DFT results

WC-type vanadium nitride in P-6m2, No. 187, +1% [1-100] uniaxial strain
functional: PBEsol
calculated band gap: 0.00 eV
lab value: unstrained VN (NaCl type, Fm-3m): band gap 0 eV (a metal, no gap)

tetragonal hafnium oxide
functional: LDA
calculated band gap: 4.48 eV
lab value: HfO2 (phase not stated): band gap 5.6 eV (approximate, gate dielectric)

GeSiS4 in I-4, +1% biaxial strain in the (001) plane
functional: LDA
calculated band gap: 2.21 eV

In7N4P3 in R3m
functional: PBE
calculated band gap: 0.00 eV

HSnPSe3, two-dimensional crystal
functional: PBEsol
calculated band gap: 1.40 eV

NaH2AlCO5 in Imma
functional: PBEsol
calculated band gap: 5.14 eV

ordered Mg0.25Zn0.75O in Cc, No. 9, (001) in-plane biaxial strain of -2%
functional: r2SCAN
calculated band gap: 1.83 eV
lab value: Mg0.25Zn0.75O (alloy, P63mc): band gap 3.83 eV (film, optical absorption)

8H-silicon carbide
functional: vdW-DF2
calculated band gap: 2.29 eV
lab value: band gap 2.86 eV (8H, indirect, exciton gap)

CoZnOS in P3m1, No. 156, (0001) in-plane biaxial strain of -2.4%
functional: PBEsol
calculated band gap: 0.00 eV

In4B2N3P3 in P3m1
functional: SCAN
calculated band gap: 0.00 eV

ordered InGa0.5Al0.5O3 in P-6m2, No. 187
functional: HSE06
calculated band gap: 3.20 eV

ordered Sn0.75Ge0.25O2 in C2/m, No. 12, biaxially strained by +3% in the (001) plane, cell otherwise fixed
functional: PBE
remark: doubtful: the gap is so narrow that the bands may be crossed or inverted
calculated band gap: 0.13 eV

HfSi3O8 in R3m, No. 160, at the lattice parameters of GeSi3O8
functional: HSE06@PBE
calculated band gap: 6.20 eV

CuGaSSe in Cc, No. 9, (001) in-plane biaxial strain of -0.75%
functional: PBE+D3
calculated band gap: 0.39 eV
lab value: unstrained CuGaSSe (I-42d): optical gap 1.92 eV (temperature not clearly stated, probably 77 K, absorption)

Fe6AlBiN2 in Fm-3m, No. 225
functional: HSE06
calculated band gap: 0.00 eV

ordered Ge0.25Si0.75 in P3m1, No. 156, (10-10) in-plane biaxial strain of +2%
functional: r2SCAN
calculated band gap: 0.37 eV

ordered GeS0.25Se0.5Te0.25 in Pm, No. 6, +3% [010] uniaxial strain
functional: HSE06@PBE
calculated band gap: 0.86 eV

high-pressure rhombohedral KO3Cl
functional: GW (G0W0@PBE)
calculated band gap: 8.50 eV
lab value: KO3Cl (P21/m): band gap 8.0 eV (reflection and photoemission yield spectra)

ordered WS1.5Se0.5, two-dimensional crystal
functional: LDA (VWN)
calculated band gap: 1.87 eV

CdZn3Te4 in P-4m2
functional: PBE
calculated band gap: 1.09 eV

LaHfNO2 in Pmma, No. 51
functional: mBJ
calculated band gap: 1.77 eV
lab value: LaHfNO2 (Pnma): band gap 3.35 eV

ordered CaZr0.5Hf0.5O3 in P4mm, No. 99
functional: PBE0
calculated band gap: 5.83 eV

bismuth sulfide, two-dimensional crystal
functional: HSE06@PBE
calculated band gap: 2.18 eV

1T-hafnium diselenide
functional: HSE03
calculated band gap: 0.76 eV
lab value: band gap 1.13 eV (CdI2 type, indirect, optical absorption)